compound; symmetry; system; lab value; method; volume [Å³ per atom]
MgHfPd₂; Fm-3m, cubic; +3% equibiaxial strain in (111); -; PET-OMat-S (machine-learned potential); 17.9
BaMgHg2Al2; P-3m1; -; -; BEEF-vdW; 26.0
α-gallia; R-3c, rhombohedral; -; Ga2O3 (C2/m): volume = 10.44 Å³/atom (273 K, diffraction); TM; 9.8
AgCu₂Pt; I-4m2, tetragonal; -; -; DFT (LDA); 13.3
Ag₂ScBO₄; I-4, tetragonal; -; -; vdW-DF3-opt2; 12.1
2H-niobium disulphide; -; +2.4% equibiaxial strain in (0001); -; DFT (LDA); 18.2
Ga₂AlNP₂; I-4m2, tetragonal; +1.5% [001] uniaxial strain; -; DFT-r2SCAN; 17.1
Nb₆NiGa; Pm-3, cubic; -; -; DFT-r2SCAN; 16.7
TaVAl2; P4/mmm; -; -; DFT-HSE06; 15.3
Sn₄PbGeSi₂; Cm, monoclinic; -; -; DFT-r2SCAN; 30.0
Zr₄TiNb₃Ge₄; I-42m, tetragonal; -; -; vdW-DF2; 19.8
SiH3I; Pmn21; -; SiH3I (P21/c): volume = 19.59 Å³/atom (diffraction); DFT (LDA); 16.3
CrB-type niobium monoboride; -; +0.8% equibiaxial strain in (001); unstrained NbB (Cmcm): volume = 11.39 Å³/atom (diffraction); r2SCAN+D3(BJ); 11.4
TaMnCoAl; F-43m; at 1.5 GPa; -; PET-OMat-S+D3(BJ) (machine-learned potential); 12.6
TiNiIn; P6₃/mmc, hexagonal; -; -; DFT-r2SCAN; 15.6
In2Ga5AlP8; P3m1; -; -; PET-MAD-S 1.6 (machine-learned potential); 21.6
scandium(III) oxide (Sc₂O₃); P-42₁c, tetragonal; -; Sc2O3 (Ia-3): volume = 11.89 Å³/atom (296 K, diffraction); DFT-r2SCAN; 14.3
ordered Cd₀.₈Zn₀.₂Te; I-4m2, tetragonal; -; -; revTPSS; 33.6
ordered Ge₀.₅Si₀.₅O₂; Cmmm, orthorhombic; +2% equibiaxial strain in (001); -; rigid-ion Morse (force field); 9.1
Nb₂Mo₃Al; R-3m, rhombohedral; -; -; PET-OMat-S (machine-learned potential); 16.9
YCuAs; P6₃/mmc, hexagonal; -; -; DFT-r2SCAN; 18.9
ordered PbSi₁.₅Ge₁.₅; Cm, monoclinic; -; -; DFT (LDA); 24.2
PbLaNaSeTe₂; Cmcm, orthorhombic; -; -; MACE-MPA-0 (machine-learned potential); 32.3
Pb₃SnS₄; C2/m, monoclinic; +1.5% equibiaxial strain in (001); -; DFT-PBEsol; 25.6
Ba₆ZrO₈; Fm-3m, cubic; -; -; PET-MAD-S 1.6+D3(BJ) (machine-learned potential); 20.6
HfScB₄; P6/mmm, hexagonal; (2+2) SL; -; DFT-r2SCAN; 10.0
CsVBr₆; C2/m, monoclinic; -; -; PET-OMat-S (machine-learned potential); 38.7
Y₆BiO₁₂; R-3, rhombohedral; -4.5% equibiaxial strain in (11-20); -; DFT-HSE06; 13.2
Ge7Si; P-43m; -; -; GFN1-xTB (tight binding); 24.0
chalcopyrite AgAlSe2; I-42d; -; volume = 23.83 Å³/atom (diffraction); MACE-MPA-0 (machine-learned potential); 25.4
bromellite (beryllia); -; -; volume = 6.90 Å³/atom (diffraction); WC; 6.9
AgHg2GaS4; I-42m; -; -; DFT-HSE06; 23.8